Within PBE+D3(BJ), trigonal NbS₃SeW (space group #156) ([112̄0] axis strained uniaxially by +2%) is found to have a density of states within about 0.2 eV of the Fermi energy of 0.456 states/eV per atom, a strain energy of 4.059 meV per atom and a uniaxial tensile stress (negative in compression) of 3.396 GPa.

Within LDA, wurtzite InN (space group P63mc) is found to have a cell volume per atom of 15 A^3/atom. Experimentally, it has a volume of 15.39 Å³/atom (diffraction).

rhombohedral hafnium silicate (space group #166) (-0.75% (0001) biaxial strain) was studied in PET-MAD-S 1.6 (machine-learned potential), where its cell volume per atom equals 23 A^3/atom. Measurements on unstrained HfSiO4 (I41/amd) find a volume of 10.73 Å³/atom (diffraction).

Y3AlN4 (space group P3m1) was studied in LDA, where its computed lowest direct band-gap energy E_dir equals 2.083 eV.

Within PBEsol, orthorhombic CaNSbZn₂ (space group #47) (remark: without LO-TO splitting) is found to have a highest phonon wavenumber at q = 0 (without LO–TO splitting) of 384 cm⁻¹.

rhombohedral LiSeSnTe (space group #160) was studied in PBE+D3(BJ), where its density of states within about 0.2 eV of the Fermi energy equals 0.330 states/eV per atom and its mean Fermi velocity ⟨v_F⟩ equals 6.068 10⁵ m/s.

Within PBEsol, Ga (space group Cmcm) is found to have a cell volume per atom of 18 A^3/atom. In the lab, it shows a volume of 18.68 Å³/atom (257 K, diffraction).

Within LDA+SOC, a free-standing 2D crystal of titanium dichloride (fixed TiS₂ cell) is found to have a density of states within about 0.2 eV of the Fermi energy of 0.963 states/eV per atom.

Within PBEsol, trigonal AlAs₂In₂Sb (space group #156) is found to have a cell volume per atom of 28 A^3/atom.

monoclinic Li₂O₂Pb (space group #15) was studied in PBE, where its G_H equals 11.11 GPa, its VRH-averaged elastic modulus E equals 30.01 GPa, its VRH Poisson's ratio equals 0.350, its longitudinal sound velocity v_l (polycrystalline) equals 2.939 km/s and its polycrystalline shear wave velocity equals 1.411 km/s.

Within GW (G0W0 from LDA), ZrO2 (space group P42/nmc) is found to have a computed band-gap energy of 5.8 eV. As measured, it has a band gap of 5.8 eV (tetragonal).

Within r2SCAN, KLaZr2O6 (space group Fm-3m) (remark: doubtful) is found to have a harmonic mean of the directional hole effective masses of 1.386 m0.